DFT results

[DFT (r2SCAN)] In3N2P [P3m1] (remark: doubtful): unscreened plasma energy averaged over polarisation directions = 1.639 eV, ab-plane unscreened plasma frequency = 1.810 eV, intraband plasma energy for polarisation parallel to the c axis = 1.230 eV, out-of-plane (c-axis) ρλ product = 132.7 10⁻¹⁶ Ω m²
[DFT (PBEsol)] Sc3AgN [Pm-3m]: unscreened plasma energy averaged over polarisation directions = 2.274 eV, direction-averaged resistivity scaling figure of merit (ρ_0λ) = 11.07 10⁻¹⁶ Ω m², Poisson's ratio from the Hill-averaged bulk and shear moduli = 0.336, polycrystalline longitudinal elastic wave velocity v_l = 5.806 km s⁻¹, polycrystalline transverse sound velocity = 2.888 km s⁻¹, Debye temperature derived from elastic moduli = 376.6 K
[DFT (r2SCAN)] TiAl3-type TaGa3 (remark: doubtful): unscreened plasma energy averaged over polarisation directions = 2.453 eV, ab-plane unscreened plasma frequency = 2.443 eV, intraband plasma energy for polarisation parallel to the c axis = 2.472 eV
[DFT (r2SCAN)] CaGaO [P4/nmm]: unscreened plasma energy averaged over polarisation directions = 6.230 eV, ab-plane unscreened plasma frequency = 7.600 eV, intraband plasma energy for polarisation parallel to the c axis = 0.952 eV, direction-averaged resistivity scaling figure of merit (ρ_0λ) = 15.73 10⁻¹⁶ Ω m², resistivity–mean free path product in the basal plane = 10.62 10⁻¹⁶ Ω m²
[DFT (PBEsol)] β-CuPd: unscreened plasma energy averaged over polarisation directions = 5.977 eV, direction-averaged resistivity scaling figure of merit (ρ_0λ) = 8.620 10⁻¹⁶ Ω m², Poisson's ratio from the Hill-averaged bulk and shear moduli = 0.368
[DFT (r2SCAN)] Ru2Al3 [I4/mmm]: unscreened plasma energy averaged over polarisation directions = 4.392 eV, ab-plane unscreened plasma frequency = 4.933 eV, intraband plasma energy for polarisation parallel to the c axis = 3.033 eV, direction-averaged resistivity scaling figure of merit (ρ_0λ) = 17.02 10⁻¹⁶ Ω m², resistivity–mean free path product in the basal plane = 13.80 10⁻¹⁶ Ω m², out-of-plane (c-axis) ρλ product = 31.91 10⁻¹⁶ Ω m²
[DFT (r2SCAN)] MoRuCo2 [P4/mmm], on the lattice of TaRuCo2 (remark: doubtful): unscreened plasma energy averaged over polarisation directions = 5.162 eV, ab-plane unscreened plasma frequency = 5.134 eV, intraband plasma energy for polarisation parallel to the c axis = 5.216 eV, direction-averaged resistivity scaling figure of merit (ρ_0λ) = 9.246 10⁻¹⁶ Ω m², resistivity–mean free path product in the basal plane = 9.215 10⁻¹⁶ Ω m², out-of-plane (c-axis) ρλ product = 9.311 10⁻¹⁶ Ω m²
[DFT (PBEsol)] Au2AgSn [P-6m2]: unscreened plasma energy averaged over polarisation directions = 7.050 eV, ab-plane unscreened plasma frequency = 7.319 eV, direction-averaged resistivity scaling figure of merit (ρ_0λ) = 9.493 10⁻¹⁶ Ω m², resistivity–mean free path product in the basal plane = 9.379 10⁻¹⁶ Ω m², out-of-plane (c-axis) ρλ product = 9.729 10⁻¹⁶ Ω m²
[DFT (r2SCAN)] MoCu2Al [F-43m] (remark: doubtful): unscreened plasma energy averaged over polarisation directions = 4.456 eV, direction-averaged resistivity scaling figure of merit (ρ_0λ) = 13.25 10⁻¹⁶ Ω m²
[DFT (r2SCAN)] rhombohedral antimony [R-3m], under uniaxial strain of -1% in the [1-100] direction: unscreened plasma energy averaged over polarisation directions = 2.332 eV, direction-averaged resistivity scaling figure of merit (ρ_0λ) = 89.58 10⁻¹⁶ Ω m²
[DFT (PBEsol)] body-centered tetragonal indium, [001]–[100] shear strain: +3% (remark: doubtful: the k-mesh, or the interpolation on it, may be too coarse): unscreened plasma energy averaged over polarisation directions = 10.78 eV, direction-averaged resistivity scaling figure of merit (ρ_0λ) = 6.940 10⁻¹⁶ Ω m² [experiment: unstrained In (I4/mmm): plasma energy = 10.9 eV (unrestricted Drude plus two-Lorentz fit)]
[DFT (PBEsol)] L12 YAl3 [Pm-3m]: unscreened plasma energy averaged over polarisation directions = 5.811 eV, direction-averaged resistivity scaling figure of merit (ρ_0λ) = 14.05 10⁻¹⁶ Ω m², Poisson's ratio from the Hill-averaged bulk and shear moduli = 0.182, polycrystalline longitudinal elastic wave velocity v_l = 6.697 km s⁻¹, polycrystalline transverse sound velocity = 4.177 km s⁻¹, Debye temperature derived from elastic moduli = 515.2 K